Crystal  Symmetry  Case  lab value  Functional  Remark  Computed bandgap energy [eV]
BaSrCaTeO6  Cm  -  -  RS-DDH  -  6.16
GaNaAs  C2/m, no. 12  -  -  DFT (LDA)  doubtful: the gap is so narrow that the bands may be crossed or inverted  0.11
CdSn2Se2Te  P3m1  +3% biaxial strain in the (0001) plane  -  rev-vdW-DF2  -  0.19
ZnS  P3m1  +3.6% shear strain between [0001] and [1-100]  unstrained ZnS (cubic, F-43m): band gap = 3.8 eV (single crystal)  GW (G0W0 from r2SCAN)  -  3.59
Al<sub>5</sub>InAsSb<sub>5</sub>  P3m1, no. 156  biaxial ε<sub>∥</sub> = +3%, (11-20) plane  -  PBEsol+D3  doubtful: the gap is so narrow that the bands may be crossed or inverted  0.12
AlIn<sub>3</sub>P<sub>4</sub>  Pmm2, no. 25  fixed In<sub>3</sub>AlAs<sub>4</sub> cell  AlIn3P4 (alloy, P63mc): band gap = 2.05 eV (nanostructure, 300 K, cathodoluminescence)  evGW@r2SCAN  -  1.17
SiGe  P6<sub>3</sub>mc, no. 186  -  Si0.5Ge0.5 (alloy, amorphous): optical gap = 1.45 eV (film, hydrogenated a-Si,Ge:H, about 50 at.% Ge, glow discharge, Tauc plot)  QSGW  -  1.26
HfZrSi2O8  I-4  -2.4% biaxial strain in the (001) plane  -  optPBE-vdW  -  4.41